Calculated properties

Hf2SnPtSe8 in P2/m, -2.4% uniaxial strain along [100]
functional: DFT (LDA)
near-Fermi-level density of states (DOS, window half-width ≈ 0.4 eV): 0.258 states/eV per atom

Cd₂MnS₃ in P6₃mc, biaxial ε_∥ = +2%, (112̄0) plane
functional: DFT-HSE06
remark: not the ground state
cell length a: 4.165 Å
unit-cell parameter c: 20.41 Å
mass density: 4.157 g/cm3
average nearest-neighbor distance: 2.513 Å
shortest Cd–neighbor distance in the first coordination shell: 2.549 Å
maximum distance from Cd to its first-shell neighbors: 2.574 Å

Ta2Co in I4/mcm, -3% biaxial strain in the (001) plane, other dimensions held
functional: DFT (LDA)
calculated E_gap: 0.00 eV
experimental value: unstrained Ta2Co (C16, I4/mcm): band gap = 0 eV (a metal, no gap)

NiPdTi₄ in Cmmm
functional: OFR2
atomic volume: 15.0 Å^3/atom

BCo in Pnma, biaxial ε_∥ = +0.8%, (001) plane
functional: DFT-r2SCAN
cell length a: 5.154 Å
lattice parameter b: 3.069 Å
unit-cell parameter c: 3.856 Å
mass density: 7.594 g/cm3
average nearest-neighbor distance: 1.953 Å
shortest B–neighbor distance in the first coordination shell: 1.842 Å
experimental value: BCo (Pnma): a = 5.25, b = 3.042, c = 3.956 Å (powder X-ray diffraction, on the paper's own axes); unstrained BCo (Pnma): density = 7.29 g/cm³

BeCu₂S₄Si in I4̄2m
functional: MGGAC
calculated E_gap: 2.11 eV

Ge₂P₂Te₅ in P3̄m1
functional: DFT (LDA)
atomic volume: 24.6 Å^3/atom

LiNbO3-type GeO₃Zn
functional: DFT-r2SCAN
average lattice thermal conductivity at room temperature: 11.28 W m⁻¹ K⁻¹
κ_L (⊥ c, 300 K): 11.08 W m⁻¹ K⁻¹
κ_L along the c axis at room temperature: 11.70 W m⁻¹ K⁻¹
isotropic average of the lattice thermal conductivity tensor at room temperature in the absence of isotopic disorder: 11.51 W m⁻¹ K⁻¹

ScZn₂ in Cmmm
functional: DFT-r2SCAN
atomic volume: 17.1 Å^3/atom

BaO₆PtS in P312
functional: DFT-r2SCAN
remark: without LO-TO splitting
ω_max(Γ): 745 cm^-1

ordered In₀.₇₅Al₀.₂₅P₀.₅Sb₀.₅ in Cm
functional: DFT-PBEsol
G_VRH: 27.49 GPa
polycrystalline Young's modulus (Hill): 70.90 GPa
VRH Poisson's ratio: 0.289
Vickers hardness predicted by an empirical model: 4.151 GPa
aggregate compressional wave velocity V_P: 4.316 km/s
transverse acoustic velocity v_T in polycrystalline form: 2.349 km/s

AuV in Pmma
functional: DFT-PBEsol
near-Fermi-level density of states (DOS, window half-width ≈ 0.2 eV): 1.048 states/eV per atom
average electron speed at the Fermi level: 2.550 10⁵ m/s
G_VRH: 63.32 GPa
polycrystalline Young's modulus (Hill): 172.1 GPa
intraband plasma frequency ω_p (isotropic average): 4.057 eV
directionally averaged resistivity–mean free path product: 9.483 10⁻¹⁶ Ω m²

CrCuTe₄ in P2/m, fixed CrAuTe₄ cell
functional: DFT-r2SCAN
near-Fermi-level density of states (DOS, window half-width ≈ 0.2 eV): 0.250 states/eV per atom
spin polarization near the Fermi level: -5.60 %
largest local spin magnetic moment μ_spin: 3.284 Bohr magnetons

Ni₂PdPtSi₂ in P4mm
functional: DFT-PBEsol
atomic volume: 12.5 Å^3/atom

Cu₂SnTe₃ in Imm2, biaxial ε_∥ = +1%, (010) plane
functional: PET-OMAD-S (machine-learned potential)
atomic volume: 28.5 Å^3/atom

MgPb₄S₅ in R3̄m, pressure: 2 GPa
functional: DFT-HSE06
atomic volume: 24.0 Å^3/atom